Compound & Symmetry & System & experiment & Functional & Remark & Result \\
\hline
TiPdTe$_4$ & P$\bar{3}$m1 & - & - & r2SCAN & - & density of electronic states g(E) within roughly 0.4 eV on either side of the Fermi level 0.587 states/eV per atom \\
Mg$_3$N$_2$ & Ia$\bar{3}$ & - & band gap 2.8 eV & PBEsol+D3(BJ) & - & calculated largest spacing between adjacent energy levels near the Fermi level 1.633 eV; calculated gap between the highest occupied and lowest unoccupied levels 1.633 eV \\
ordered InP$_{0.5}$As$_{0.25}$Sb$_{0.25}$ & P$\bar{4}$m2 & Bi substitutional on Sb (Bi$_{\mathrm{Sb}}$), 1/4 substitution & - & HSE06 & - & calculated largest spacing between adjacent energy levels near the Fermi level 0.326 eV; calculated gap between the highest occupied and lowest unoccupied levels 0.326 eV \\
CaEuGeAs$_2$ & Cm & - & - & PBEsol & - & calculated band-gap energy 0.00 eV \\
Al2AsSb & Cm & Bi substituting for Sb (site 1 of 3), 1 in 8 & - & HSE06 & - & substitutional energy 0.52 eV \\
In$_4$Al$_2$B$_2$SbAs$_7$ & Cm & - & - & r2SCAN & - & average distance from As to the nearest atom 2.263 Å; average distance from Sb to the nearest atom 2.303 Å \\
Sr2ZnWO6 & I4/m & Sc substituting for Sr, 1 in 6 & - & r2SCAN+rVV10 & - & net spin magnetisation per cell 1 μ_B; largest local magnetic moment (spin contribution) 0.198 μ_B \\
Sc$_4$RuAg$_3$(110) surface & P4/mmm & film thickness 4.6 Å & - & HSE06 & - & density of electronic states g(E) within roughly 0.2 eV on either side of the Fermi level 0.654 states/eV per atom \\
Ti$_4$CoSn & P4/mcc & Al substitutional on Sn (Al$_{\mathrm{Sn}}$), 1/4 substitution & - & r2SCAN & - & density of electronic states g(E) within roughly 0.4 eV on either side of the Fermi level 1.226 states/eV per atom \\
Zn$_2$CdTe$_3$(100) surface & Cmc2$_1$ & film thickness 6.6 Å & - & HSE06 & - & E$_{surf}$ 0.23 J m-2 \\
Pd2SnP & Pnma & (001) surface, 13.6 Å film & - & PBEsol & doubtful & density of electronic states g(E) within roughly 0.2 eV on either side of the Fermi level 0.394 states/eV per atom \\
ScHfNi(001) surface & Pnma & film thickness 3.8 Å & - & mBEEF & doubtful: it includes the strain energy of another functional's geometry & E$_{surf}$ 1.62 J m-2 \\
SmSeO$_3$Cl & Pnma & - & - & r2SCAN & - & largest local magnetic moment (spin contribution) 4.845 μ_B \\
InGa2Al3As6 & R3 & P substituting for As (site 2 of 4), 1 in 24 & - & PBEsol & - & substitutional energy -0.21 eV \\
phi-AgIn$_2$ & I4/mcm & Mo substitutional on In (Mo$_{\mathrm{In}}$), 1/16 substitution & - & r2SCAN & doubtful & substitutional energy 2.31 eV \\
monazite-type CaSO$_4$ & P2$_1$/c & neutral O monovacancy (V$_{\mathrm{O}}$) (site 3 of 4), supercell size: 24 atoms, reference: pure elements & - & r2SCAN+rVV10 & - & E$_f$ 3.07 eV \\